Calculated properties

Q: What does Stillinger-Weber (force field) give for HgZnTe2 [P-4m2]?
A: The cell volume per atom is 30.9 Å³ per atom.

Task: estimate the r2SCAN+D4 result for B1 potassium hydride.
Answer: cell volume per atom 22.3 Å³ per atom
In the lab, KH (Fm-3m) shows a volume of 23.15 Å³/atom (diffraction).

Q: What does PBE give for B2NAs [P-4m2]?
A: The cell volume per atom is 9.7 Å³ per atom.

Task: estimate the PBEsol result for PdCuSn2 [P-3m1].
Answer: cell volume per atom 19.0 Å³ per atom